DFT (PBEsol) predicts that LiIn (space group Pm-3m) has a density of states within about 0.2 eV of the Fermi energy of 0.291 states/eV per atom, a ⟨v_F⟩ of 12.38 10⁵ m/s and a relative energy vs. the Fd-3m polymorph of 2.80 meV/atom.

DFT (r2SCAN) gives L12 PtAu3 (uniaxial [111] strain of +1%, laterally clamped) (remark: doubtful: the k-mesh, or the interpolation on it, may be too coarse) a density of states within about 0.2 eV of the Fermi energy of 0.438 states/eV per atom and a ⟨v_F⟩ of 7.160 10⁵ m/s.

WC gives cobalt hydride (CoH) (space group No. 225) a density of states within about 0.2 eV of the Fermi energy of 0.638 states/eV per atom, a ⟨v_F⟩ of 3.473 10⁵ m/s, a DOS spin polarization near E_F of -56.12 % and a largest atomic spin magnetic moment of 1.223 μB. Measurements on it find an ordered moment of 1.3 μB (powder, for Co).

DFT-LDA gives TiCrP (space group P-62m) a density of states within about 0.2 eV of the Fermi energy of 0.532 states/eV per atom.

rSCAN gives B1 LaSb (under biaxial strain of +2% in the (001) plane) (remark: doubtful) a density of states within about 0.2 eV of the Fermi energy of 0.071 states/eV per atom.

DFT (PBEsol) gives manganese nickel cadmium antimonide (Mn2NiCdSb2) (space group No. 160) a density of states within about 0.2 eV of the Fermi energy of 0.542 states/eV per atom, a DOS spin polarization near E_F of -14.78 % and a largest atomic spin magnetic moment of 3.841 μB.

SCAN predicts that the Pb-Bi compound PbBi (space group No. 123) has a density of states within about 0.2 eV of the Fermi energy of 0.504 states/eV per atom and a ⟨v_F⟩ of 11.39 10⁵ m/s.

DFT (PBE) predicts that TaVCSi (space group No. 160) (under biaxial strain of +0.75% in the (0001) plane) has a density of states within about 0.2 eV of the Fermi energy of 0.888 states/eV per atom, a ⟨v_F⟩ of 3.525 10⁵ m/s, a ΔE vs. the undeformed cell of 0.890 meV/atom and a ⟨σ_∥⟩ (tension positive) of 1.714 GPa.

DFT (r2SCAN) predicts that silver gallium oxide (Ag3GaO3) (space group No. 155) (remark: doubtful: the average over energy may be far from the value at the Fermi level itself, and can even change the other way) has a density of states within about 0.2 eV of the Fermi energy of 0.484 states/eV per atom.

DFT (r2SCAN) predicts that an isolated sheet of WNbS3Se (in-plane uniaxial ε = +1.5%, ⊥ shortest lattice translation, other dimensions kept constant) has a density of states within about 0.2 eV of the Fermi energy of 0.463 states/eV per atom.

rSCAN predicts that tungsten carbide (WC) (space group No. 186) (under biaxial strain of +3.6% in the (0001) plane) has a density of states within about 0.2 eV of the Fermi energy of 0.391 states/eV per atom.

RPBE gives the Ag-In compound AgIn (space group No. 187) (+0.75% strain applied along the [11-20] axis) a density of states within about 0.2 eV of the Fermi energy of 0.314 states/eV per atom, a ⟨v_F⟩ of 11.16 10⁵ m/s, a ΔE vs. the undeformed cell of 0.187 meV/atom and an axial stress under uniaxial loading (tensile positive) of 0.305 GPa.

revTPSS gives PbZn2PSb (space group No. 99) a density of states within about 0.2 eV of the Fermi energy of 0.366 states/eV per atom.

DFT (PBEsol) predicts that the Ce-Au-Cd-Cu compound Ce4AuCdCu2 (space group No. 47) has a density of states within about 0.2 eV of the Fermi energy of 2.157 states/eV per atom.

DFT (PBE) predicts that cobalt nickel silicide (CoNi2Si6) (space group No. 164) has a density of states within about 0.2 eV of the Fermi energy of 0.206 states/eV per atom.

DFT (PBEsol) gives CoNiIn (space group P3m1) a density of states within about 0.2 eV of the Fermi energy of 1.025 states/eV per atom, a DOS spin polarization near E_F of -46.66 % and a largest atomic spin magnetic moment of 1.044 μB.

DFT (PBEsol) gives the Al-Ni-Cu compound AlNiCu (space group No. 107) a density of states within about 0.2 eV of the Fermi energy of 0.436 states/eV per atom, a ⟨v_F⟩ of 6.734 10⁵ m/s, a free-carrier plasma energy averaged over all directions of 6.915 eV, an ab-plane unscreened plasma frequency of 6.895 eV, a ħω_p,c of 6.955 eV and a bulk resistivity × MFP, directional mean of 7.353 10⁻¹⁶ Ω m².

SCAN predicts that AuSrH3 (space group Pm-3m) has a density of states within about 0.2 eV of the Fermi energy of 0.128 states/eV per atom.

DFT (PBEsol) predicts that the Mg-Al compound MgAl3 (space group No. 65) (under biaxial strain of -3% in the (001) plane) has a density of states within about 0.2 eV of the Fermi energy of 0.373 states/eV per atom and a ⟨σ_∥⟩ (tension positive) of -4.552 GPa.

DFT-LDA gives niobium manganese silicide (NbMnSi) (space group No. 189) (under biaxial strain of +3% in the (0001) plane) a density of states within about 0.2 eV of the Fermi energy of 0.914 states/eV per atom, a DOS spin polarization near E_F of 55.96 % and a largest atomic spin magnetic moment of 0.535 μB.

DFT (PBEsol) gives silver indium selenide (AgInSe2) (space group No. 160) a density of states within about 0.2 eV of the Fermi energy of 0.177 states/eV per atom and a relative energy vs. the I-42d polymorph of 65.47 meV/atom.

DFT (PBE) predicts that CuPdNiIn (space group F-43m) has a density of states within about 0.2 eV of the Fermi energy of 0.537 states/eV per atom and a ⟨v_F⟩ of 5.989 10⁵ m/s.

DFT (PBEsol) predicts that CoPt (space group P-6m2) (on the lattice of CoCu) has a density of states within about 0.2 eV of the Fermi energy of 0.843 states/eV per atom, a ⟨v_F⟩ of 4.515 10⁵ m/s, a DOS spin polarization near E_F of -61.03 % and a largest atomic spin magnetic moment of 1.754 μB. In the lab, unstrained CoPt (CuAuI type, P4/mmm) shows an ordered moment of 1.6 μB (for Co, atomically ordered).

PW91 predicts that Hf2ZrTiN4 (space group P2/m) has a density of states within about 0.2 eV of the Fermi energy of 0.358 states/eV per atom.